First-principles data

[HSE06@PBE] hexagonal La2O3 [P-3m1], (11-20) surface, 3.9 Å film: E_vac − E_CBM = 1.06 eV; vs measured: La2O3 (P-3m1): electron affinity 1.9 eV
[PBE] PtPdF8 [C2], (100) surface, 6.7 Å film: E_vac − E_CBM = 8.57 eV
[HSE06@PBE] (0 1 0)-oriented Ga3As2Sb surface [No. 44], 18.5 Å slab: E_vac − E_CBM = 3.74 eV
[PBE+D3(BJ)] BiInSe3 [No. 160], freestanding sheet, 1-layer slab (remark: doubtful): E_vac − E_CBM = 4.94 eV
[r²SCAN] MoSSe, Bi substituting for Mo (next to 4 S and 2 Se) in a sheet, 8.33% Bi: E_vac − E_CBM = 5.25 eV
[HSE06@PBE] (11-20)-oriented Zn4SSe2Te surface [No. 156], 8.0 Å slab: E_vac − E_CBM = 3.22 eV
[HSE06] (1 1 0)-oriented TaAs surface [No. 109], 6.1 Å slab: E_vac − E_CBM = 4.06 eV
[PBEsol] (11-20)-oriented Ga3PAsSb surface [No. 156], 4.1 Å slab: E_vac − E_CBM = 3.80 eV
[HSE06] AuScSSe [P3m1], sheet, 3 layers (remark: doubtful: the run may have ended in a false, metastable or unconverged electronic or spin state): E_vac − E_CBM = 5.38 eV
[HSE06@PBE] (0 1 0)-oriented Ge2SiN4 surface [No. 11], 7.6 Å slab: E_vac − E_CBM = 4.62 eV
[optB88-vdW] (1 0 0)-oriented anatase TiO2 surface [No. 141], 3.8 Å slab: E_vac − E_CBM = 5.14 eV; vs measured: TiO2 (anatase, I41/amd): electron affinity 4.1 eV (conduction band minimum relative to vacuum)
[LDA] β-Ga2O3 [C2/m], (100) surface, 5.9 Å film: E_vac − E_CBM = 4.98 eV; vs measured: electron affinity 4 eV (single crystal, (100) face, photoemission spectroscopy)
[HSE03] In3P2As [I-4m2], (100) surface, 4.3 Å film: E_vac − E_CBM = 3.36 eV
[HSE06@PBE] SnGeSe2 [Pmc21], sheet, 2 layers (remark: doubtful): E_vac − E_CBM = 3.83 eV
[LDA] WSe2, freestanding sheet: E_vac − E_CBM = 3.69 eV
[HSE06@PBE] (0 1 0)-oriented MgZnO2 surface [No. 59], 6.4 Å slab: E_vac − E_CBM = 2.63 eV